DFT results

| compound | space group | system | method | remark | calculated band gap [eV] | experimental value |
|---|---|---|---|---|---|---|
| RbLaAu2Br6 | R3 | in the unit cell of RbLaIn2Br6 | EV93 | - | 2.12 | - |
| C40 VSi2 | P6_222 | under +2.25% shear between [11-20] and [1-100] | GGA-PBEsol | - | 0.00 | unstrained VSi2 (P6222): band gap 0 eV (a metal, no gap) |
| Zr4C3N | P4/mmm | - | HSE | - | 0.00 | - |
| antifluorite Li2Te | Fm-3m | - | r²SCAN | - | 2.91 | - |
| LaCuS2 | P3m1 | at 3 gigapascals | r²SCAN+D3(BJ) | - | 1.69 | - |
| Cd2Mg3S2Te3 | R3m | under biaxial strain of -1% in the (0001) plane | TASK | - | 1.98 | - |
| TaAl | Cmmm | - | r²SCAN | - | 0.00 | TaAl (phase not stated): band gap 0 eV (metallic, no gap) |
| cubic perovskite SrFeO3 | Pm-3m | +4.5% uniaxial strain along [001] | TM | - | 0.00 | SrFeO3 (Pm-3m): band gap 0.0 eV (film, ellipsometry) |
| CSi7 | Pmm2 | - | r²SCAN | - | 0.00 | - |
| BaZnBO3F | P-6 | +1% biaxial strain in the (11-20) plane | TASK | - | 5.95 | unstrained BaZnBO3F (P-6): optical gap 5.56 eV (UV cut-off) |
| Ba2IrZnO6 | Fm-3m | -1% biaxial strain in the (001) plane | GGA-PBEsol | not the ground state | 0.00 | - |
| Ru3P2 | P-3m1 | - | HSE | - | 0.00 | - |
| ScNi2B2 | C2/c | - | HSE | - | 0.00 | - |
| InGe2SbSe5 | P3m1 | - | optB88-vdW | - | 0.00 | - |
| Ga4Al3PAs6 | R3m | +3% [0001] uniaxial strain, lateral dimensions fixed | optB86b-vdW | - | 0.61 | - |
| BaPb3O4 | I4mm | -0.75% [100] uniaxial strain | HSE | - | 2.78 | - |